Calculated properties

| Formula | Symmetry | Case | Theory | Remark | Result | observed |
|---|---|---|---|---|---|---|
| Sc3Ru2Cu(110) slab | #123 | 6.8 Å thin film | HSE06 | - | work function 3.99 eV | - |
| K2NaIrH6 | #225 | point defect Cd_{Ir}, 1 of 4 replaced | HSE06 | - | computed max. energy gap near EF 2.585 eV; computed gap between the highest occupied and lowest unoccupied levels 0.000 eV; total magnetization of the cell 1 μB; maximum site-projected spin moment 0.115 μB | - |
| W3B | #63 | point defect H_{i}^{0}, 24-atom cell, B-rich growth conditions | BLYP | doubtful: it includes the strain energy of another functional's geometry | E_f 0.54 eV | - |
| KScSe2(11-20) slab | #166 | 9.9 Å thin film | r2SCAN | - | E_vac − E_VBM 4.58 eV | - |
| Mg2Cu3P | P63/mmc | (10-10) surface, 12.9 Å film | HSE06 | - | computed VBM–CBM gap 0.00 eV | - |
| SrY2Ni4Ga2(010) slab | #12 | 8.1 Å thin film | HSE06 | doubtful: it includes the strain energy of another functional's geometry | surface energy σ 1.35 J m⁻² | - |
| Ge9C | #44 | - | r2SCAN+D3(BJ) | doubtful: it includes the strain energy of another functional's geometry | formation enthalpy 0.21 eV atom⁻¹ | - |
| Ta2W2Se7Te | #6 | point defect Nb_{Ta} (next to 5 Se and 1 Te), 1 of 4 replaced | BEEF-vdW | doubtful: it includes the strain energy of another functional's geometry | energy of substitution -0.25 eV | - |
| fluorite plutonium dioxide | - | point defect Cl_{O}, 1 of 16 replaced | r2SCAN | doubtful | average DOS within approximately ±0.4 eV of the Fermi level 0.643 states/eV per atom; degree of spin polarisation around EF 100 % | - |
| In7GaSe8 | #8 | 2D form, 1-layer-thick film | HSE06+D3(BJ) | doubtful | E_vac − E_CBM 4.02 eV | - |
| Mg2ZrIr3(010) slab | #65 | 13.4 Å thin film | HSE06 | - | work function 4.40 eV | - |
| rutile vanadium dioxide | - | point defect Se_{O}, 25% Se doping | rMGGAC | doubtful: the run may have ended in a false, metastable or unconverged electronic or spin state | average DOS within approximately ±0.4 eV of the Fermi level 0.449 states/eV per atom; degree of spin polarisation around EF 80.24 %; total magnetization of the cell 2.394 μB; maximum site-projected spin moment 1.486 μB | - |
| Ta2W3Mo2 | #12 | point defect V_{Ta}^{0}, 28-atom supercell, referenced to the pure elements | r2SCAN+D3(BJ)-ATM+SOC | doubtful: it includes the strain energy of another functional's geometry | E_f 4.10 eV | - |
| Nb8Fe2PdSb4 | #5 | - | optB88-vdW | - | average DOS within approximately ±0.4 eV of the Fermi level 0.778 states/eV per atom | - |
| L12 FePd3 | - | point defect Re_{Pd}, 1 of 24 replaced | optB86b-vdW | doubtful | average DOS within approximately ±0.4 eV of the Fermi level 1.072 states/eV per atom; degree of spin polarisation around EF -46.28 %; total magnetization of the cell 30.13 μB; maximum site-projected spin moment 3.175 μB | - |
| Ba5SrPd4Cd4 | #12 | - | PBEsol | doubtful: it relaxed to a cell whose proportions differ from the given one's by over 8% | computed VBM–CBM gap 0.00 eV | - |
| La2Rh3CuAl4 | #115 | point defect Mn_{Rh} (4-fold site), 1 of 12 replaced | r2SCAN | - | average DOS within approximately ±0.4 eV of the Fermi level 0.676 states/eV per atom; degree of spin polarisation around EF 2.06 %; total magnetization of the cell 3.577 μB; maximum site-projected spin moment 3.877 μB | - |
| YSc2Al | P4mm | - | r2SCAN+rVV10 | - | average DOS within approximately ±0.4 eV of the Fermi level 1.110 states/eV per atom | - |
| RuNi3Si8 | #69 | point defect V_{Si}^{0} (site 1 of 2), 24-atom supercell, referenced to the pure elements | PBEsol | - | E_f 2.07 eV | - |
| Co2Si | Pnma | Fe substituting for Si, 25% Fe | r2SCAN | - | average DOS within approximately ±0.4 eV of the Fermi level 0.719 states/eV per atom; degree of spin polarisation around EF -34.29 %; total magnetization of the cell 10.51 μB; maximum site-projected spin moment 2.820 μB | - |
| ZnP2 (zinc diphosphide) | #33 | (100) slab, 18.4 Å thin film | HISS | - | E_vac − E_VBM 5.65 eV | - |
| MgZn2Se2S | #8 | - | r2SCAN | - | cell parameter a 6.947 Å; cell length b 11.98 Å; c-axis length 4.008 Å; crystallographic density Dx 4.205 g/cm3; mean nearest-neighbour distance 2.396 Å; mean S–neighbor distance (4 nearest neighbors) 2.391 Å | - |
| BaS3 (barium trisulfide) | #41 | (100) slab, 10.3 Å thin film | r2SCAN | - | surface energy σ 0.30 J m⁻² | - |
| La5Ge2Te | #69 | point defect Al_{Ge} (site 2 of 2), 1 of 8 replaced | HSE06 | - | average DOS within approximately ±0.4 eV of the Fermi level 0.911 states/eV per atom | - |
| SrMg2Zn2O5 | C2/m | - | MACE-MPA-0 (machine-learned potential) | - | θD from the mean sound velocity 405.4 K | - |
| ZnTe (zinc telluride) | #166 | - | LDA (VWN) | - | computed VBM–CBM gap 0.58 eV | ZnTe (F-43m): band gap 2.26 eV |
| FeNi7 | #139 | point defect V_{Fe}^{0}, 32-atom cell, Fe-rich growth conditions | r2SCAN | - | E_f 2.07 eV | - |
| Fr5Br2I3 | #12 | - | HSE06 | - | volume 58.7 Å^3/atom | - |
| rhombohedral BaBiO3 | R-3 | Sn substituting for Bi (site 1 of 2), 1 in 6 | r2SCAN+rVV10 | - | energy of substitution -2.06 eV | - |
| In7P4Sb3 | #1 | point defect V_{P}^{0} (site 4 of 4), 28-atom supercell, referenced to the pure elements | LDA | doubtful: it includes the strain energy of another functional's geometry | E_f 2.43 eV | - |
| L21 YAu2In(110) slab | - | 4.9 Å thin film | v2-sregTM | - | work function 4.04 eV | - |
| Mn2FeAl3(101) slab | #123 | 8.1 Å thin film | PBEsol | - | surface energy σ 2.42 J m⁻² | - |